First-principles data

According to PBEsol, monoclinic FePO4 in P21/c has a maximum atom-resolved spin moment of 3.997 μB. Experimentally, FePO4 (Pnma) has an ordered moment of 4.15 μB (for Fe, at 2 K, by neutron diffraction, on a powder).

According to PBEsol0, neutral antimony on the tellurium site (site 2 of 5) in GST (Ge2Sb2Te5) in Cm, no. 8 (supercell size: 36 atoms) has a maximum atom-resolved spin moment of 0.288 μB.

According to TPSS, ZnCr2O4 in I41/amd has a maximum atom-resolved spin moment of 2.758 μB.

According to WC, PVO4 in I-4, no. 82 has a maximum atom-resolved spin moment of 1.828 μB. In the lab, PVO4 (Cmcm) shows an ordered moment of 0.8 μB (for V, 2 K, neutron powder diffraction).

According to HSE06, MgCoO2 (magnesium cobalt oxide) in Pc, no. 7 has a maximum atom-resolved spin moment of 2.433 μB.

At the PBE+D3(BJ) level, chromium silicon telluride (CrSiTe3) in R-3, no. 148 shows a maximum atom-resolved spin moment of 3.016 μB. In experiments on it, the ordered moment is 2.86 μB (layered rhombohedral, single crystal, for Cr, 2 K, dc magnetization).

According to WC, CuCrS2 in R3m has a maximum atom-resolved spin moment of 2.702 μB. In the lab, CuCrS2 (R3m) shows an ordered moment of 2.37 μB (for Cr, by neutron diffraction).

At the LDA level, a thin (001)-oriented layer of gadolinium antimonide (GdSb) (ca. 9 Å thick, outermost gadolinium exchanged for lutetium) shows a maximum atom-resolved spin moment of 6.773 μB.

According to LDA, MnZnS2 (manganese zinc sulfide) in P3m1, no. 156 (remark: not the ground state) has a maximum atom-resolved spin moment of 4.716 μB.

At the r2SCAN level, BaSrNiWO6 in F-43m shows a maximum atom-resolved spin moment of 1.714 μB.

At the PBE level, the (100) facet of TiBrCl in P4/nmm, no. 129 (film 9.2 angstroms in thickness) shows a maximum atom-resolved spin moment of 1.662 μB.

At the PBE level, Sr2NiTeO6 in I4/m, no. 87 shows a maximum atom-resolved spin moment of 1.568 μB.

According to HSE03, a sheet of CdCl2-type CoCl2 in R-3m (2 layers) has a maximum atom-resolved spin moment of 2.686 μB.

According to r2SCAN, the (101) surface of Sm2O2Te in I4/mmm (3.8 Å film) has a maximum atom-resolved spin moment of 4.948 μB.

According to HSEsol, an atomically thin sheet of chromium(III) oxychloride (CrOCl) has a maximum atom-resolved spin moment of 2.457 μB.

At the PBE level, an atomically thin sheet of MnPtS4 (manganese platinum sulfide) in P2/m, no. 10 (2L) shows a maximum atom-resolved spin moment of 2.903 μB.